1. hexagonal NaS (sodium disulfide) [No. 189], at 6 GPa: HSE06@PBE calculated E_gap 1.8 eV
2. hexagonal CsRbMg2Cl6 [No. 187], (0001) biaxial strain, ε = -3%: GGA-PBEsol calculated E_gap 4.9 eV
3. monoclinic Pt2Ni2Ga3Al3 [No. 6], (001) biaxial strain, ε = -1.5%: RPBE calculated E_gap 0.0 eV
4. calcite-type gallium borate, (0001) biaxial strain, ε = +2.4%: HSE06@PBE calculated E_gap 5.5 eV
5. WMoS2Te2, nanosheet, isotropic in-plane strain of +1.2%: HSE06@PBE calculated E_gap 1.5 eV
6. Hg2Mg4Se3Te3 [P3m1]: GGA-PBEsol calculated E_gap 0.0 eV
7. tetragonal LuVN2F2 [No. 115]: revTPSS calculated E_gap 0.6 eV
8. cubic KMgLaWO6 [No. 216]: r2SCAN meta-GGA calculated E_gap 3.0 eV
9. In3AlP2As2 [Cm], +2% biaxial strain in the (001) plane, other dimensions held: HSE06@PBE calculated E_gap 1.0 eV
10. rhombohedral BiScO3 (bismuth scandate) [No. 161]: optB86b-vdW calculated E_gap 3.1 eV
11. AlBN2 [P-6m2]: PBE+D3(BJ) calculated E_gap 2.3 eV
12. trigonal PtSSe [No. 164], P-3m1 ordered phase, 12% dissimilar pairs: r2SCAN meta-GGA calculated E_gap 0.0 eV
13. monoclinic TaSi3C4 [No. 8], (100) biaxial strain, ε = +1%: AM05 calculated E_gap 0.0 eV
14. rhombohedral VSe2 (vanadium diselenide) [No. 166], in the unit cell of TaSe2: PBE+D3(BJ) calculated E_gap 0.0 eV
15. GaInNSb [P3m1], at 1 GPa: DFT-LDA calculated E_gap 0.0 eV
16. orthorhombic Cd2Zn3Se4Te [No. 44], (001) biaxial strain, ε = -3%: HSEsol calculated E_gap 1.1 eV
17. wurtzite gallium phosphide: HSE06@PBE calculated E_gap 2.2 eV [experiment: GaP (P63mc): band gap = 2.19 eV (nanostructure, film, 10 K, photoluminescence excitation)]
18. SiSn [P3m1]: DFT-LDA calculated E_gap 0.4 eV
19. tetragonal Mo2Ag2Cu [No. 107], sheared by +6.75% between the [100] and [001] axes: GGA-PBE calculated E_gap 0.0 eV
20. monoclinic InGaAlN3 [No. 8], (001) biaxial strain, ε = -1%: PBE0@PBE calculated E_gap 3.1 eV
21. GaAlO3 [Cm], -0.5% biaxial strain in the (001) plane: HSE06@PBE calculated E_gap 4.8 eV [experiment: GaAlO3 (alloy, R-3c): band gap = 6.45 eV (film, XPS energy-loss onset)]
22. Mg5S4Se [R3m]: GGA-PBE calculated E_gap 2.7 eV
23. monoclinic Hf2SiN4 [No. 9]: HSE06@PBE calculated E_gap 3.5 eV
24. Mg5ZnO6 [C2/m]: HSE06@PBE calculated E_gap 5.5 eV